Crystal; Symmetry; Case; Theory; Remark; Calculated band gap [eV]; experimental value
Cd₂ZnSb₂; P3m1, #156; in the Mg₂ZnSb₂ lattice; LDA; -; 0.00; -
lithium tantalate; Fd3̄m, #227; -; HSE06@PBE; -; 4.26; LiTaO3 (R3c): band gap 4.8 eV
Ba₂HfOS₃; Immm, #71; -; MN15-L; -; 2.17; -
La₄Zn₂Al; R3̄m, #166; -; PBEsol; -; 0.00; -
SrCu₂GeSb₂; P3̄m1, #164; in the SrCu₂SnSb₂ lattice; HSE06; -; 0.00; -
Cs₂HAuI₆; I4/mmm, #139; -; HSE06; -; 1.70; -
AlB₃N₄; R3m, #160; -; HSE06; -; 4.33; -
C₁₀H₂₂Cl₄Se₂Sn; C2/c, #15; -; HSE06+D3; -; 4.00; -
gray arsenic; R3̄m, #166; under biaxial strain of +2.4% in the (0001) plane, other dimensions fixed; LDA; -; 0.00; unstrained As (grey amorphous): band gap 1.2 eV (300 K)
Ba2TlO3F; P4/nmm; on the lattice of Ba2InO3F; HSE06; -; 1.40; -
Co3AuNi4; Cm; -; HISS; -; 0.00; -
octachloronaphthalene; P2₁/c, #14; -; HSE06+D3(BJ); -; 2.97; -
Hf₃NbS₈; R3̄m, #166; -; PBEsol+DMFT; -; 0.00; -
In₇NP₆; R3m, #160; -; LDA; -; 0.00; -
W₂B₃; Cmcm, #63; in the Cr₂B₃ lattice; r2SCAN; -; 0.00; -
WSb₂; Pnnm, #58; -; LDA; -; 0.00; -
Hg₃ZnSTe₃; R3m, #160; +5.4% [112̄0]/[0001] shear strain; r2SCAN; -; 0.34; -
Al₅As₃Se₃; Pmm2, #25; pressurized to 1 GPa; HSE06; -; 2.06; -
C6H14N2O10; P-1; -; HSE06+D3(BJ); -; 4.49; -
C₈H₇ClO₂Ru; P1̄, #2; under biaxial strain of +3% in the (001) plane, other dimensions fixed; B1WC; -; 3.97; -
rock-salt CdTe; Fm-3m; +1.5% biaxial strain in the (111) plane; GW (G₀W₀@PBEsol); -; 0.00; unstrained CdTe (phase not stated): band gap 1.5 eV (rounded value)
CaCu₂Ga; R3̄m, #166; -; PBEsol; -; 0.00; -
CaBe2Ge2-type YIr₂Si₂; -; -; PBEsol; -; 0.00; band gap 0 eV (a metal, no gap)
RbHg2ScTe4; I222; -; sX-LDA; -; 1.66; -
Au₃Cu; Pmmn, #59; under biaxial strain of +1.6% in the (001) plane, other dimensions fixed; HSE06; -; 0.00; unstrained Au3Cu (ordered L1_2, Pm-3m): band gap 0 eV (metallic, no gap)
Hf₂MnPt₉; P4/mmm, #123; nonmagnetic calculation; HSE06; -; 0.00; -
W₂Re₂S₅Te₃; P3m1, #156; (0001) in-plane biaxial strain of -2%; HSE06+D3(BJ); -; 0.00; -
CoAuCuBi₃; P3̄m1, #164; (112̄0) in-plane biaxial strain of -2.4%; PBEsol+DMFT; -; 0.00; -
AgSn₂Se₃; Immm, #71; (001) in-plane biaxial strain of +2%; MS0; -; 0.00; -
Ag2ZnSiSeTe3; Cm; -; PBEsol; doubtful: the gap is so narrow that the bands may be crossed or inverted; 0.13; -
MgTa5O12; C2; on the lattice of MgV5O12; HSE06; doubtful: a missing or small moment may come from starting with too little spin, or none; 0.00; -
silver tetracyanoborate; P4̄3m, #215; -; DD-r2SCANH; -; 8.51; -